Computed values

compound & symmetry & case & functional & remark & result & experiment \\
\hline
CoC$_{2}$N$_{2}$S$_{2}$ & C2/m & neutral cobalt-site vacancy (VCo), 28-atom cell & LDA+U & - & total spin moment per cell 5.019 Bohr magnetons; maximum atom-resolved spin moment 2.224 Bohr magnetons & - \\
(010)-oriented Ga$_{6}$PAs$_{5}$ surface & Cm & 6.1 Å film & DFT (PBE) & - & surface energy 0.61 J m⁻² & - \\
BiSbSe$_{2}$Te & R3m & two-dimensional structure, 2 layers & SCAN & - & conduction band minimum below the vacuum level 4.83 eV & - \\
(010)-oriented CGeSi$_{4}$ surface & Imm2 & 5.4 Å film & PET-MAD-S 1.6 (machine-learned potential) & - & surface energy 1.33 J m⁻² & - \\
wurtzite BP & P63mc & (10-10) surface, 8.3 Å film & DFT (PBEsol) & - & ionization potential 5.11 eV & - \\
LaY$_{3}$Al$_{8}$ & P$\bar{4}$m2 & - & DFT (PBE) & - & electronic density of states near the Fermi level (within about 0.4 eV) 0.530 states/eV per atom & - \\
Li3Al2 & R-3m & (0001) surface, 18.8 Å film & DFT (r2SCAN) & - & workfunction 4.30 eV & - \\
TaMoS$_{2}$Te$_{2}$ & P3m1 & arsenic atom occupying a sulfur lattice site (AsS) (next to 3 Mo), 1 in 8 & DFT-LDA & doubtful: it includes the strain energy of another functional's geometry & substitutional energy 1.58 eV & - \\
Lu4S5O & C2 & As substituting for S (site 3 of 3), 5% As & DFT (r2SCAN) & - & total spin moment per cell 1 Bohr magnetons; maximum atom-resolved spin moment 0.392 Bohr magnetons & - \\
alpha-GeSe & Pnma & two-dimensional structure, 2 layers & DFT (PBEsol) & - & conduction band minimum below the vacuum level 3.62 eV & GeSe (Pnma): electron affinity = 4.27 eV (ionisation energy less the band gap) \\
MnZn & Pm$\bar{3}$m & - & DFT (PBE) & not the ground state & net magnetization 1.41 μ_B/atom & - \\
(11$\bar{2}$0)-oriented CuPt-ordered Ga$_{0.5}$Al$_{0.5}$As surface & - & 10.1 Å film & HSE06@PBE & - & computed band gap 1.43 eV & - \\